{"formula": "(40-1) ordered GeSe0.5S1.5 surface", "sg": "Cm", "case": "terminated by S over S, from the bulk band edges", "xc": "HSE", "ionization potential [eV]": 7.06}
{"formula": "(100) BaAuScTe3 surface", "sg": "P2_1/m", "case": "terminated by Au over Te, from the bulk band edges", "xc": "r2SCAN+rVV10", "ionization potential [eV]": 4.19}
{"formula": "(101) Ba2ZnF6 surface", "sg": "I4/mmm", "case": "terminated by half a layer of F over Ba, from the bulk band edges", "xc": "HSE", "ionization potential [eV]": 8.38}
{"formula": "MnPSe3", "sg": "R-3", "case": "(01-12) surface, ending in half a plane of Se over Mn, 2 Se and P, from the bulk band edges", "xc": "r2SCAN+rVV10", "ionization potential [eV]": 5.36}
{"formula": "(10-10) YAg3Te3 surface", "sg": "R-3", "case": "terminated by half a layer of YAg3Te3 over YAg3Te3, from the bulk band edges", "xc": "HSE", "ionization potential [eV]": 5.06}
{"formula": "(010) La3InO6 surface", "sg": "Cmc2_1", "case": "terminated by 2 O over O and 3 La, from the bulk band edges", "xc": "HSE", "ionization potential [eV]": 6.85}
{"formula": "(010) C12H8MnN4S2 surface", "sg": "C2/c", "case": "terminated by 4 H (out of MnH4S2) over 2 C, 2 C, 2 C, 2 C, 2 H, C2N2, 2 H, MnS2 (out of MnH4S2) and 2 C, from the bulk band edges", "xc": "r2SCAN+rVV10", "ionization potential [eV]": 2.83}
{"formula": "(100) Ba2AlSbO6 surface", "sg": "Fm-3m", "case": "terminated by Ba2O2 over AlSbO4, from the bulk band edges", "xc": "HSE", "ionization potential [eV]": 4.15}
{"formula": "(211) Mg4P6N12Se surface", "sg": "I-43m", "case": "terminated by half a layer of N over 2 P, from the bulk band edges", "xc": "HSE", "ionization potential [eV]": 7.91}
{"formula": "(001) Pb3O(OH)2I2 surface", "sg": "C2/m", "case": "terminated by I over Pb, from the bulk band edges", "xc": "r²SCAN", "ionization potential [eV]": 5.93}
{"formula": "(001) ramsdellite TiO2 surface", "case": "terminated by O over O and Ti, from the bulk band edges", "xc": "r²SCAN", "ionization potential [eV]": 7.84, "measured": "TiO2 (P42/mnm): ionisation energy = 7.36 eV (single crystal, (001) face, photoelectron spectroscopy)"}
{"formula": "LuNb6Cl18", "sg": "R-3", "case": "(10-11) surface, ending in Cl over Lu, from the bulk band edges", "xc": "r2SCAN+rVV10", "ionization potential [eV]": 5.64}